r²SCANh predicts that orthoferrite TbFeO3 has a formation energy from the elements of -2.91 eV atom⁻¹. When TbFeO3 (Pnma) is measured, the formation enthalpy is -1372 kJ/mol (298.15 K, solid-state electrochemical cells and DSC).
PBE0 gives monoclinic ZrSe3 (P21/m) a formation energy from the elements of -1.24 eV atom⁻¹.